{"compound": "BaCuO5Sm2", "space_group": "Pnma", "method": "HSE06 hybrid DFT", "remark": "4f moments left out", "spin moment of copper [μB]": 0.71}
{"compound": "monoclinic CuF2", "space_group": "P21/c", "experimental value": "ordered moment = 0.75 μB (monoclinic distorted rutile, for Cu, neutron powder diffraction)", "method": "AM05", "spin moment of copper [μB]": 0.56}
{"compound": "Ba2CuO6Te", "space_group": "C2/m", "method": "optB86b-vdW", "spin moment of copper [μB]": 0.52}
{"compound": "CuHg(SeO3)2", "space_group": "P21/c", "method": "DFT (PBE)", "remark": "it relaxed far from the starting structure", "spin moment of copper [μB]": 0.58}